Crystal; Symmetry; Method; Volume [Å³ per atom]; lab value
CsCu2I3; Cmcm; revTPSS; 35.2; volume = 35.30 Å³/atom (diffraction)